Simulation summary

Formula, Space group, System, Functional, Remark, Result, experiment
EuZnS2, R-3m, -, LDA (VWN), -, magnetization M 1.75 μ_B/atom, -
InGaNAs, Pmm2, -, rSCAN, -, mean density of states in a window of roughly ±0.2 eV centred on E_F 0.220 states/eV per atom; average Fermi velocity 4.856 10⁵ m/s, -
tiemannite (mercury(II) selenide), -, 0.5 GPa, PBE+D3, -, V/N 29.4 A^3/atom, HgSe (F-43m) at ambient pressure: volume 27.98 Å³/atom (diffraction)
Sb₄S₃Se₃, P2₁/m, -1% equibiaxial strain in (001), hybrid DFT (HSE06), -, computed smallest direct gap 1.562 eV, "Sb4S3Se3 (alloy, Pnma): band gap 1.33 eV (nanostructure, optical absorption)"
ZrTiO₄ (zirconium titanate), Cmmm, +1.6% equibiaxial strain in (100), DFT-LDA, -, V/N 11.5 A^3/atom, -
CdHgSe₂, R3m, -, SevenNet-l3i5 (machine-learned potential), -, E_f -0.42 eV per atom, -
CdZnSc₄O₈, F-43m, in the unit cell of CdZnIn₄O₈, DFT (PBEsol), -, low-frequency dielectric constant 22.2, -
Ag₃In₄Sb, Pm, +0.75% [100]/[010] shear strain, DFT (PBEsol), -, mean density of states in a window of roughly ±0.2 eV centred on E_F 0.367 states/eV per atom; strain energy 0.055 meV/atom; shear stress component 0.106 GPa, -
AlBCSe, P3m1, -, rVV10, without LO-TO splitting, highest Γ-point phonon frequency 956 cm⁻¹, -
L12 PdCu₃, Pm-3m, -, DFT (PBEsol), -, E_f -0.10 eV per atom, -
Nb₂AsP, Cm, uniaxial [001] strain of -2%, DFT (PBEsol), -, distance from As to its farthest first-shell neighbor 2.601 Å; mean lateral strain ε_lat 0.694 %, -
Fe₂PtNi, Pmmm, -, DFT (PBE), -, V/N 12.7 A^3/atom, -
Ga4TeSeS2, P3m1, -, SevenNet-l3i5+D3(BJ) (machine-learned potential), -, bulk modulus B 28 GPa, -
PbSi₇C₈, P3m1, uniaxial [0001] strain of +1.5%, DFT-LDA, -, V/N 11.1 A^3/atom, -
rutile SnO2, P42/mnm, "+2% uniaxial strain along [100], other dimensions held", DFT (PBEsol), -, electron band mass 0.17 m0, unstrained SnO2 (P42/mnm): electron mass 0.3 m_e (density-of-states)
MnBiFe₂O₆, R3, -, DFT (PBEsol), not the ground state, ρ 6.941 g cm⁻³; average nearest-neighbor distance 1.967 Å; unit-cell edge length a 5.248 Å; lattice constant c 14.19 Å; mean distance d_avg of the 6 nearest atoms from the Mn site 1.930 Å, -